Task: estimate the MS2 result for KCaSbCl6 in P312 (remark: doubtful: it includes the strain energy of another functional's geometry).
Answer: ΔEf -1.76 eV atom⁻¹

Task: estimate the DFT-r2SCAN result for FeMnYSi2 in #22 (ordered variant in F222) (remark: doubtful: it includes the strain energy of another functional's geometry).
Answer: ΔEf -0.58 eV atom⁻¹

Q: What does PET-OMat-S (machine-learned potential) give for Mo7Cr in #123?
A: The ΔEf is 0.04 eV atom⁻¹.

Task: estimate the PET-OMat-S (machine-learned potential) result for SrMgNiPdSi2 in P2/m.
Answer: ΔEf -0.58 eV atom⁻¹

Q: What does rMS-RPBEl give for AlMn3Cr2 in #123?
A: The ΔEf is -0.05 eV atom⁻¹.

Q: What does MS2 give for SnGe2STe2 in P-3m1?
A: The ΔEf is -0.14 eV atom⁻¹.

Task: estimate the MACE-MPA-0 (machine-learned potential) result for Ti3Ru2Fe in P4/mmm.
Answer: ΔEf -0.63 eV atom⁻¹

Q: What does DFT-PBEsol give for Zn4Au5Pd in #65?
A: The ΔEf is -0.26 eV atom⁻¹.

Task: estimate the BLYP result for AlAu4Mg3 in #139 (remark: doubtful: it includes the strain energy of another functional's geometry).
Answer: ΔEf -0.62 eV atom⁻¹

Q: What does DFT-PBEsol give for SnFe7 in #139?
A: The ΔEf is 0.03 eV atom⁻¹.

Task: estimate the DFT-PBEsol result for Cu3Nb in #225.
Answer: ΔEf 0.09 eV atom⁻¹

Task: estimate the mBEEF result for NaLuRhSb in P-42m (remark: doubtful: it includes the strain energy of another functional's geometry).
Answer: ΔEf -0.48 eV atom⁻¹

Q: What does PET-OMat-S (machine-learned potential) give for Ga3Te4 in #12?
A: The ΔEf is -0.21 eV atom⁻¹.

Task: estimate the optB86b-vdW result for CoFe2Cr in #119 (remark: doubtful: it includes the strain energy of another functional's geometry).
Answer: ΔEf 0.04 eV atom⁻¹

Task: estimate the MACE-MPA-0 (machine-learned potential) result for GaInPAs in I-4m2.
Answer: ΔEf -0.29 eV atom⁻¹

Q: What does r²SCAN-L give for FeCu in P4/mmm?
A: The ΔEf is 0.15 eV atom⁻¹.
In experiments on FeCu (alloy, Fm-3m), the formation enthalpy is 25.99 kJ/mol (DSC heat of decomposition into Fe and Cu).

Task: estimate the DFT-HSE06 result for BiLaO2 in #166 (remark: doubtful: it includes the strain energy of another functional's geometry).
Answer: ΔEf -2.36 eV atom⁻¹

Q: What does DFT-HSE06 give for Cu2YAl in #225?
A: The ΔEf is -0.41 eV atom⁻¹.

Q: What does DFT-PBEsol give for CoRu2Au in P4/mmm?
A: The ΔEf is 0.33 eV atom⁻¹.

Task: estimate the MACE-MPA-0 (machine-learned potential) result for NiCuDyGe2 in #119.
Answer: ΔEf -0.60 eV atom⁻¹

Q: What does DFT-PBEsol give for InCoY3S7 in #173?
A: The ΔEf is -1.48 eV atom⁻¹.

Q: What does DFT-PBEsol give for InNi2Cu2Y in #115?
A: The ΔEf is -0.34 eV atom⁻¹.

Q: What does DFT-PBEsol give for KCaTi2O6 in P4/mmm?
A: The ΔEf is -2.80 eV atom⁻¹.

Q: What does OFR2 give for CuYSi in #194?
A: The ΔEf is -0.72 eV atom⁻¹.

Q: What does DFT-HSE06 give for Sn4Ti6Zr in #166 (remark: doubtful: it includes the strain energy of another functional's geometry)?
A: The ΔEf is -0.43 eV atom⁻¹.

Task: estimate the DFT-r2SCAN result for AlHf4C2Te in #187.
Answer: ΔEf -0.86 eV atom⁻¹

Task: estimate the DFT-HSE06 result for Ni5B2 in Cmmm (remark: doubtful: it includes the strain energy of another functional's geometry).
Answer: ΔEf -0.09 eV atom⁻¹

Task: estimate the BEEF-vdW result for CuZnAg8La10 in #139 (remark: doubtful: it includes the strain energy of another functional's geometry).
Answer: ΔEf -0.27 eV atom⁻¹

Q: What does DFT-PBEsol give for Hg2SnMg2Te5 in #160?
A: The ΔEf is -0.40 eV atom⁻¹.

Q: What does mBEEF give for AlZnCuSc in #216?
A: The ΔEf is -0.43 eV atom⁻¹.

Task: estimate the OFR2 result for Zr2PtSi2 in Immm.
Answer: ΔEf -1.05 eV atom⁻¹

Q: What does DFT-r2SCAN give for Ag8ScZr in #12?
A: The ΔEf is -0.06 eV atom⁻¹.